crystal & space group & system & functional & remark & result & experiment \\
\hline
CsTl$_{3}$K$_{4}$S$_{4}$ & Pm & - & MN12-SX & - & strong-absorption onset (α = 10 μm⁻¹) 2.966 eV; reflectivity at 589 nm 19.10 %; refractive index at a wavelength of 589 nm 2.553; optical extinction coefficient at a wavelength of 589 nm 0.001; refractive index at a wavelength of 193 nm 1.051; optical extinction coefficient at a wavelength of 193 nm 1.090 & - \\
Sn6GeSi3 & P1 & - & LDA & - & density of states within about 0.4 eV of the Fermi energy 0.164 states/eV per atom & - \\
CaC$_{6}$(10$\bar{1}$0) surface & R$\bar{3}$m & 6.2 Å thick & r2SCAN & - & γ$_{surf}$ 2.55 J/m2 & - \\
Au3In & Pmmn & - & r2SCAN & - & length of lattice vector a 4.726 angstrom; cell length b 6.025 angstrom; unit-cell edge length c 5.171 angstrom; crystal density 15.92 g/cm^3; ⟨d$_{NN}$⟩ 2.914 angstrom; shortest nearest-neighbor distance 2.911 angstrom & a = 4.746, b = 5.864, c = 5.168 Å (diffraction, on the paper's own axes) \\
TiCoP(001) surface & Pnma & 10.2 Å thick & LDA & doubtful: it includes the strain energy of another functional's geometry & γ$_{surf}$ 3.19 J/m2 & - \\
YScCu$_{2}$Ga$_{2}$(11$\bar{2}$0) surface & P$\bar{3}$m1 & 4.2 Å thick & HSE06 & - & density of states within about 0.2 eV of the Fermi energy 0.649 states/eV per atom & - \\
Sc3CoGa3Sn2 & P-62m & (10-10) surface, 6.0 Å film & r2SCAN & - & γ$_{surf}$ 0.94 J/m2 & - \\
SrMgGa$_{4}$ & P$\bar{6}$m2 & - & PBEsol & - & density of states within about 0.2 eV of the Fermi energy 0.278 states/eV per atom & - \\
β-LiFePO$_{4}$ & - & neutral missing Fe atom (VFe), 28-atom supercell & TM & doubtful: the moment doesn't fit the electron count, so bands are partly filled on this k-mesh & total magnetic moment per cell 2.936 μB; maximum local spin moment 1.283 μB & - \\
SiGe & P1 & neutral Si vacancy (site 1 of 7), 28-atom cell, Ge-rich & SevenNet-l3i5 (machine-learned potential) & doubtful: a label or description may not fit the structure that was computed & ΔE$_{f}$ 1.85 eV & - \\
Si$_{2}$CGe(010) surface & C2/m & 5.3 Å thick & HSE06 & - & density of states within about 0.2 eV of the Fermi energy 0.174 states/eV per atom & - \\
La$_{2}$Cr$_{2}$CSi$_{2}$ & I4/mmm & neutral missing La atom (VLa), 35-atom supercell & r2SCAN & - & density of states within about 0.4 eV of the Fermi energy 0.663 states/eV per atom & - \\
ordered Na$_{0.5}$Li$_{0.5}$O & Cmcm & - & PBEsol & - & average volume per atom 11.1 Å^3/atom & - \\
Sc$_{4}$PdNi$_{2}$Cu & R$\bar{3}$m & Zn incorporated on the Pd sublattice (ZnPd), 1 of 4 replaced & WC & - & density of states within about 0.4 eV of the Fermi energy 0.725 states/eV per atom & - \\
V$_{11}$Mo(001) surface & Immm & 6.3 Å thick & vdW-DF3-opt2 & - & WF 4.99 eV & - \\
Cu4Si2Te3Se3 & P1 & - & PET-OMAD-S (machine-learned potential) & - & average volume per atom 22.8 Å^3/atom & - \\